DFT results

* NiTe2 [P-3m1], on the lattice of PdTe2: DFT-PBEsol (remark: doubtful) directionally averaged bare plasma frequency 4.813 eV, ω_p (basal plane) 4.986 eV, ρ × λ (directional average) 13.97 10⁻¹⁶ Ω m², basal-plane ρλ 13.21 10⁻¹⁶ Ω m²
* HfTe2 [P-3m1]: PBE+D3(BJ) (remark: doubtful) directionally averaged bare plasma frequency 2.813 eV, c-axis Drude plasma frequency 1.808 eV
* LaPb3 [Pm-3m]: DFT-PBEsol directionally averaged bare plasma frequency 6.601 eV, ρ × λ (directional average) 10.39 10⁻¹⁶ Ω m²
* Li3Cu [Pm-3m]: DFT-PBE directionally averaged bare plasma frequency 5.994 eV, ρ × λ (directional average) 10.97 10⁻¹⁶ Ω m², Hill-averaged Poisson ratio 0.304, v_L (polycrystal) 4.319 km/s, transverse acoustic velocity v_T in polycrystalline form 2.292 km/s, elastic Debye temperature θ_D 308.2 K
* Ni: DFT-PBEsol (remark: doubtful) directionally averaged bare plasma frequency 7.203 eV [observed: plasma energy = 4.88 eV (Drude fit by eye to infrared optical constants)]
* LaSn3 [Pm-3m], at the lattice parameters of LaPb3: DFT-PBE directionally averaged bare plasma frequency 6.401 eV, ρ × λ (directional average) 10.41 10⁻¹⁶ Ω m²
* AlCo [Pm-3m], at the lattice parameters of HfCo: DFT-PBEsol (remark: doubtful) directionally averaged bare plasma frequency 3.456 eV, ρ × λ (directional average) 14.91 10⁻¹⁶ Ω m²
* PdNiGe [P4/nmm]: DFT-PBE directionally averaged bare plasma frequency 3.211 eV, ω_p (basal plane) 3.275 eV, c-axis Drude plasma frequency 3.080 eV, ρ × λ (directional average) 28.44 10⁻¹⁶ Ω m², basal-plane ρλ 26.54 10⁻¹⁶ Ω m², ρλ figure of merit for c-axis transport 33.17 10⁻¹⁶ Ω m²